cubic barium zirconium oxide, (110) in-plane biaxial strain of -3% by LDA -> ε_∞ (isotropic average) 4.938, directionally averaged long-wavelength refractive index 2.222; vs measured: unstrained BaZrO3 (Pm-3m): electronic permittivity 4
CsPdC2N2Br in I4/mmm, at 8 GPa by r2SCAN0 -> theoretical VBM–CBM gap 2.69 eV
C₇H₆Cl₄N₂O₂ in Cc by HSE06+D3 -> volume per atom 13.4 Å^3/atom; vs measured: volume 13.28 Å³/atom (295 K, diffraction)
Bi2 O1 Pb5 Se1 in P4/mmm by MACE-MPA-0 (machine-learned potential) (remark: without LO-TO splitting) -> ω_max(Γ) 178 cm⁻¹
La4 P1 Se3 in I4/mmm, (001) in-plane biaxial strain of +1.5% by r²SCAN -> density of states within about 0.2 eV of the Fermi energy 0.507 states/eV per atom, strain energy 7.452 meV/atom, mean in-plane normal stress in the tension-positive convention 2.658 GPa
IAtCl2 in P-1 by HSE06+D3(BJ) -> volume per atom 33.7 Å^3/atom
CoPt2Ni8 in C2/m, +0.5% biaxial strain in the (010) plane by HISS -> density of states within about 0.4 eV of the Fermi energy 0.275 states/eV per atom, near-E_F spin polarization -25.67 %, max. atomic spin moment m_s 2.379 μ_B
Ag3 Au1 Sb4 Te4 in P1, atomic ordering with Cm symmetry by PBEsol -> volume per atom 26.5 Å^3/atom
Sc5GaTe4 in I4/m, at 1 GPa by PBEsol -> volume per atom 23.5 Å^3/atom
Ba2 Mo1 O6 Ti1 in Fm3̄m by r²SCAN -> theoretical VBM–CBM gap 0.00 eV
Nb2 Se6 Zr1 in C2/m by rVV10 -> heat of formation -0.92 eV per atom
Co1 Ga2 Mg1 Sr1 in P4/mmm, (001)-layered antiferromagnetic order by PBEsol -> magnetic moment 0.00 μB per atom
Co8 Fe2 Nb1 W1 in P4̄m2, +2.25% equibiaxial strain in (100), other strain components zero by PBEsol -> magnetic moment 1.05 μB per atom
Fe1 Rh2 S4 in P1̄ by PBEsol+DMFT -> largest long-lived d-shell local moment in the paramagnetic state 0.828 μ_B, largest instantaneous d-electron local moment 1.758 μ_B, quasiparticle mass renormalisation 1.929
Bi1 Co2 Ga1 Nb2 in I4̄2d by HSE12s -> bulk elastic modulus 176 GPa
C₂₂H₁₉NOSe in P1 by r2SCAN+D3(BJ) -> longest O bond length in the first coordination shell 1.225 angstrom